Simulation summary

## PbSbO2I (space group P21/m, No. 11)
DFT-PBEsol results
Debye temperature (elastic): 139.0 K

## LaCu (space group R-3m)
SevenNet-l3i5 (machine-learned potential) results
V/N: 26 Å³/atom

## Ag2ZnSnTe4 (space group I-4), +2.25% biaxial strain in the (001) plane
DFT-PBEsol results
lowest zone-centre optic mode frequency (negative when imaginary): 29.95 cm⁻¹

## Ga3NAs2 (space group Imm2, No. 44)
DFT-HSE06 results
V/N: 18 Å³/atom

## Rb2SeCl4IBr (space group I4mm, No. 107), shear strain of +0.75% between the [100] and [001] directions
DD-r2SCANH results
calculated energy band gap: 3.1 eV

## PTaO4 (space group Amm2, No. 38)
DFT-r2SCAN results
volumetric mass density: 4.628 g/cm³
nearest-neighbor distance averaged over all atoms: 1.695 Å
lattice parameter along the a axis: 6.593 Å
b: 5.484 Å
unit cell dimension c: 5.477 Å
mean distance d_avg of the 6 nearest atoms from the P site: 2.825 Å

## Mg2Co3As (space group R-3m)
DFT-r2SCAN results
remark: without LO-TO splitting
highest-frequency Γ mode without LO–TO splitting: 354 cm⁻¹

## RbLiMgO2 (space group C2/m)
DFT-PBEsol results
V/N: 14 Å³/atom

## WTi2S2Se4 (space group Cm, No. 8)
DFT-r2SCAN results
remark: doubtful: it includes the strain energy of another functional's geometry
E_f: -1.0 eV per atom

## In4Sn (space group C2/m, No. 12), biaxial ε∥ = -1.5%, (001) plane
DFT-r2SCAN results
density of states within about 0.2 eV of the Fermi energy: 0.432 states/eV per atom
half-trace of the in-plane stress tensor (compression negative): -0.835 GPa

## half-Heusler TiCoSb (space group F-43m), +0.8% biaxial strain in the (001) plane
DFT-PBEsol results
strain energy per atom: 1.873 meV/atom
half-trace of the in-plane stress tensor (compression negative): 2.472 GPa

## ordered Zr2Ge0.5Si0.5 (space group I422, No. 97), biaxial ε∥ = -1.5%, (100) plane
DFT-HSE06 results
calculated energy band gap: 0.0 eV

## Rb3AgI2 (space group Immm)
PET-MAD-S 1.6 (machine-learned potential) results
GH: 4.79 GPa
aggregate Young's modulus Y (VRH): 12.13 GPa
Hill-averaged Poisson ratio: 0.266
polycrystalline longitudinal sound velocity: 2.088 km/s
transverse wave speed cT in a polycrystalline solid: 1.179 km/s
Debye temperature (elastic): 106.3 K

## InGaAl2P4 (space group Amm2, No. 38)
DFT-PBEsol results
E_f: -0.4 eV per atom

## Ti4In3 (space group P6/mmm, No. 191)
WC results
E_f: 0.0 eV per atom

## silicon monotelluride (space group Cmc21, No. 36)
M06-SX results
calculated energy band gap: 1.1 eV
experimental value: SiTe (amorphous): optical gap 1.24 eV (mobility edge to mobility edge transition, pump-probe reflectivity)

## ordered InP0.4As0.6 (space group I-4m2, No. 119)
PBE0 results
calculated energy band gap: 1.1 eV
experimental value: InP0.4As0.6 (alloy, F-43m): band gap 0.79 eV (film, 77 K, photoluminescence)

## Li3SbTe4 (space group I-42m, No. 121)
HSE12s results
calculated energy band gap: 1.5 eV

## ZrV2S4Se2 (space group P-3m1, No. 164), biaxial ε∥ = -2.25%, (0001) plane
r2SCAN+rVV10 results
remark: without LO-TO splitting
highest-frequency Γ mode without LO–TO splitting: 398 cm⁻¹

## Ag3Ga (space group P-6m2, No. 187)
rSCAN results
V/N: 17 Å³/atom

## WPt2 (space group I4/mmm)
rev-vdW-DF2 results
E_f: -0.2 eV per atom

## Ga2InSb2 (space group P-3m1, No. 164)
DFT-r2SCAN results
E_f: 0.0 eV per atom

## Ti5Cr (space group Cmmm, No. 65)
HSE12s results
lowest zone-centre optic mode frequency (negative when imaginary): 105.5 cm⁻¹

## AlB2-type hafnium diboride
RPA@r2SCAN results
E_f: -1.0 eV per atom
experimental value: formation enthalpy -336.1 kJ/mol, or -1.161 eV/atom (298 K)

## L12 TiIr3 (space group Pm-3m)
DFT (LDA) results
density of states within about 0.2 eV of the Fermi energy: 0.658 states/eV per atom
mean Fermi speed: 5.018 10⁵ m/s

## Ni3Sn4 (space group C2/m, No. 12)
DFT-HSE06 results
calculated energy band gap: 0.0 eV
experimental value: band gap 0 eV (metallic, no gap)

## SrTl2O2 (space group R-3m, No. 166)
rev-vdW-DF2 results
remark: without LO-TO splitting
highest-frequency Γ mode without LO–TO splitting: 409 cm⁻¹

## Ca3ZnO4 (space group Cmmm, No. 65), under uniaxial strain of -2.4% in the [001] direction
r2SCAN+D3(BJ)-ATM results
remark: without LO-TO splitting
highest-frequency Γ mode without LO–TO splitting: 541 cm⁻¹

## SrInGaSe4 (space group I222, No. 23)
r2SCAN+D4 results
V/N: 28 Å³/atom

## strontium disilicide (space group R-3m, No. 166)
TPSS results
calculated energy band gap: 0.0 eV
experimental value: SrSi2 (P4332): band gap 0.04 eV (polycrystal, electrical transport)

## GeSi13 (space group R3m, No. 160)
DFT-r2SCAN results
remark: without LO-TO splitting
highest-frequency Γ mode without LO–TO splitting: 515 cm⁻¹

## anticotunnite dilithium oxide, biaxial ε∥ = +1.2%, (001) plane
DFT-r2SCAN results
remark: without LO-TO splitting
highest-frequency Γ mode without LO–TO splitting: 679 cm⁻¹
experimental value: unstrained Li2O (antifluorite, Fm-3m): highest zone-centre phonon 520 cm⁻¹ (powder, Raman spectroscopy)